1. PtNiO4 (C2/m): LDA (remark: doubtful: it includes the strain energy of another functional's geometry) formation enthalpy -0.85 eV per atom
2. ScVSi$_2$S$_2$ (P4mm), neutral vanadium monovacancy, calculated in a cell of 24 atoms: PBEsol density of electronic states g(E) within roughly 0.4 eV on either side of the Fermi level 0.358 states/eV per atom
3. K$_2$PdCl$_4$ (P4/mmm), Ba incorporated on the K sublattice, +0.75% (001) epitaxial strain, dopant fraction 1/8: HSE06 (remark: doubtful) calculated largest eigenvalue gap in the neighborhood of the Fermi level 2.215 eV, net magnetic moment of the simulation cell (spin only) 1 μB; vs measured: undoped K2PdCl4 (P4/mmm): optical gap 1.83 eV (single crystal, 8 K, optical absorption)
4. PtIn$_2$ (Fm$\bar{3}$m), (111)-oriented surface, thickness t = 11.2 Å: PBE (remark: doubtful: the k-mesh, or the interpolation on it, may be too coarse) density of electronic states g(E) within roughly 0.2 eV on either side of the Fermi level 0.575 states/eV per atom